{"formula": "Mo6Nb", "sg": "R-3m, no. 166", "xc": "PET-OMat-S (machine-learned potential)", "remark": "without LO-TO splitting", "ω_max(Γ) [cm-1]": 236}
{"formula": "gallium monosulfide", "sg": "R-3m, no. 166", "case": "shear strain of +2.25% between the [11-20] and [0001] directions", "xc": "PET-OMat-S+D3(BJ) (machine-learned potential)", "remark": "without LO-TO splitting", "ω_max(Γ) [cm-1]": 357, "experiment": "GaS (3R rhombohedral R-3m): highest zone-centre phonon = 362 cm⁻¹ (film, Raman)"}
{"formula": "Zn2BeSTe2", "sg": "P63mc, no. 186", "case": "biaxial ε_∥ = +3%, (11-20) plane", "xc": "PBEsol", "remark": "without LO-TO splitting", "ω_max(Γ) [cm-1]": 547}
{"formula": "ordered Mg0.6Hg0.4Se", "sg": "I-4m2, no. 119", "xc": "HSE06", "remark": "without LO-TO splitting", "ω_max(Γ) [cm-1]": 317}
{"formula": "WV4Ta", "sg": "F-43m, no. 216", "xc": "PET-OMat-S (machine-learned potential)", "remark": "without LO-TO splitting", "ω_max(Γ) [cm-1]": 405}
{"formula": "PtSiP2", "sg": "P-4m2", "xc": "PBEsol", "remark": "without LO-TO splitting", "ω_max(Γ) [cm-1]": 507}
{"formula": "NaTaOCl4", "sg": "C2", "case": "-1.6% biaxial strain in the (100) plane", "xc": "HSE06+D3(BJ)", "remark": "without LO-TO splitting", "ω_max(Γ) [cm-1]": 524}
{"formula": "BiSrBaF", "sg": "P4/nmm, no. 129", "xc": "PBEsol+D3", "remark": "without LO-TO splitting", "ω_max(Γ) [cm-1]": 208}
{"formula": "Cu2CdSiSe3Te", "sg": "Cm", "xc": "PET-OMat-S (machine-learned potential)", "remark": "without LO-TO splitting", "ω_max(Γ) [cm-1]": 376}
{"formula": "cinnabar (HgS)", "sg": "P3221", "case": "+1.6% biaxial strain in the (11-20) plane, other dimensions held", "xc": "PBEsol+D3", "remark": "without LO-TO splitting", "ω_max(Γ) [cm-1]": 312, "experiment": "unstrained HgS (P3121): highest zone-centre phonon = 342 cm⁻¹ (Raman and infrared spectroscopy)"}
{"formula": "mercury difluoride", "sg": "P3m1, no. 156", "xc": "rVV10", "remark": "without LO-TO splitting", "ω_max(Γ) [cm-1]": 281}
{"formula": "InSrS2Cl", "sg": "C2/m, no. 12", "xc": "r2SCAN", "remark": "without LO-TO splitting", "ω_max(Γ) [cm-1]": 310}
{"formula": "ordered K0.2Na0.8F", "sg": "R-3m, no. 166", "xc": "r2SCAN", "remark": "without LO-TO splitting", "ω_max(Γ) [cm-1]": 388}
{"formula": "ordered CdSe0.25Te0.75", "sg": "Pm, no. 6", "case": "biaxial ε_∥ = -1%, (001) plane", "xc": "PET-OMAD-S (machine-learned potential)", "remark": "without LO-TO splitting", "ω_max(Γ) [cm-1]": 178}
{"formula": "MgCd2STe2", "sg": "I-4m2, no. 119", "xc": "r2SCAN", "remark": "without LO-TO splitting", "ω_max(Γ) [cm-1]": 286}
{"formula": "ordered Ga0.25Al0.75N", "sg": "P-4m2, no. 115", "case": "biaxial ε_∥ = -1%, (100) plane", "xc": "PBEsol", "remark": "without LO-TO splitting", "ω_max(Γ) [cm-1]": 822}
{"formula": "Cr3N", "sg": "P6322, no. 182", "case": "biaxial ε_∥ = -4.5%, (0001) plane", "xc": "PBEsol", "remark": "without LO-TO splitting", "ω_max(Γ) [cm-1]": 789}
{"formula": "Si", "sg": "Ia-3", "xc": "MACE-MPA-0 (machine-learned potential)", "remark": "without LO-TO splitting", "ω_max(Γ) [cm-1]": 314, "experiment": "Si (diamond, Fd-3m): highest zone-centre phonon = 519.5 cm⁻¹ (Raman)"}
{"formula": "HfZr3N4", "sg": "Pmmm", "xc": "PET-OMAD-S (machine-learned potential)", "remark": "without LO-TO splitting", "ω_max(Γ) [cm-1]": 545}
{"formula": "ThAg2K2S4", "sg": "C2/m, no. 12", "case": "+1.6% axial strain in the [100] direction", "xc": "HSE06", "remark": "without LO-TO splitting", "ω_max(Γ) [cm-1]": 283}
{"formula": "Mg2ZnO3", "sg": "P-6m2", "xc": "PBEsol", "remark": "without LO-TO splitting", "ω_max(Γ) [cm-1]": 583}
{"formula": "SnSc4C2Sb", "sg": "P-6m2, no. 187", "xc": "r2SCAN", "remark": "without LO-TO splitting", "ω_max(Γ) [cm-1]": 548}
{"formula": "Zn4Fe2Mn", "sg": "R-3m, no. 166", "xc": "MACE-MPA-0 (machine-learned potential)", "remark": "without LO-TO splitting", "ω_max(Γ) [cm-1]": 213}
{"formula": "B2AsSb", "sg": "R3m", "case": "+1.5% uniaxial strain along [1-100]", "xc": "PBEsol", "remark": "without LO-TO splitting", "ω_max(Γ) [cm-1]": 670}